DFT-PBE gives ordered Na<sub>0.75</sub>Li<sub>0.25</sub>I (10-10) [R-3m, no. 166] (5.2 Å thick film) an ionisation energy of 5.67 eV.
AM05 predicts that face-centered tetragonal In has an atomic volume of 25.9 Å^3/atom. In experiments on In (I4/mmm), the volume is 25.49 Å³/atom (diffraction).
DFT-PBE gives GeSi5 [P3m1] a cell parameter a of 3.904 angstrom and a unit-cell edge length c of 9.557 angstrom.
DFT-r2SCAN gives a neutral vacancy on the C sublattice in Hf<sub>5</sub>C<sub>2</sub>N<sub>3</sub> [C2/m, no. 12] (30-site supercell) an average DOS within approximately ±0.4 eV of the Fermi level of 0.245 states/eV per atom.
DFT-PBEsol predicts that C incorporated on the N sublattice (next to 6 Hf) in ordered Hf<sub>0.75</sub>Zr<sub>0.25</sub>N [Pm-3m, no. 221] (25% C-doped) (remark: doubtful) has an average DOS within approximately ±0.4 eV of the Fermi level of 0.274 states/eV per atom.
rev-vdW-DF2 predicts that a two-dimensional structure of SnBiSbTe<sub>4</sub> [R3m, no. 160] (1-layer slab) has an ionisation energy of 5.21 eV.
HSE06@PBE predicts that a two-dimensional structure of CdGeBr<sub>6</sub> [R3, no. 146] (2 layers thick) has a computed E<sub>g</sub> of 2.50 eV.
MACE-MPA-0 (machine-learned potential) gives In<sub>5</sub>N<sub>2</sub>P<sub>3</sub> [R3m, no. 160] an E<sub>form</sub> of 0.02 eV/atom.
TPSS gives Li<sub>2</sub>AuAgCd<sub>4</sub> [R3m, no. 160] an average DOS within approximately ±0.4 eV of the Fermi level of 0.308 states/eV per atom.
SevenNet-l3i5 (machine-learned potential) predicts that ordered ScAl<sub>0.5</sub>Ga<sub>0.5</sub>O<sub>3</sub> [Cm, no. 8] has an E<sub>form</sub> of -2.89 eV/atom.
RPBE predicts that baddeleyite-type TiO<sub>2</sub> (010) [P2<sub>1</sub>/c, no. 14] (9.7 Å thick film) (remark: doubtful: it includes the strain energy of another functional's geometry) has a surface energy per unit area of 1.87 J m-2. As measured, TiO2 (rutile, P42/mnm) has a mean surface energy of 2.2 J/m² (calorimetry).
DFT-r2SCAN predicts that a sheet of Pt3Se2S4 has an electron affinity (EA) of 4.49 eV.
DFT (LDA) predicts that KHg<sub>2</sub> (110) [Imma, no. 74] (6.5 Å thick film) has an average DOS within approximately ±0.2 eV of the Fermi level of 0.537 states/eV per atom.
LAK predicts that neutral antisite Al on the Sb sublattice in ordered AlP<sub>0.5</sub>Sb<sub>0.5</sub> [R3m, no. 160] (28-site supercell) (remark: doubtful) has a cell spin magnetic moment of 0.220 Bohr magnetons and a largest atomic spin magnetic moment of 0.020 Bohr magnetons.
DFT-PBEsol gives AlGa<sub>2</sub>BN<sub>4</sub> [Amm2, no. 38] a static ε<sub>r</sub> of 18.3.
DFT-PBE gives Sr<sub>2</sub>SnBiP<sub>2</sub> [P4mm, no. 99] a C<sub>33</sub> of 93.06 GPa and a C<sub>44</sub> of 14.51 GPa.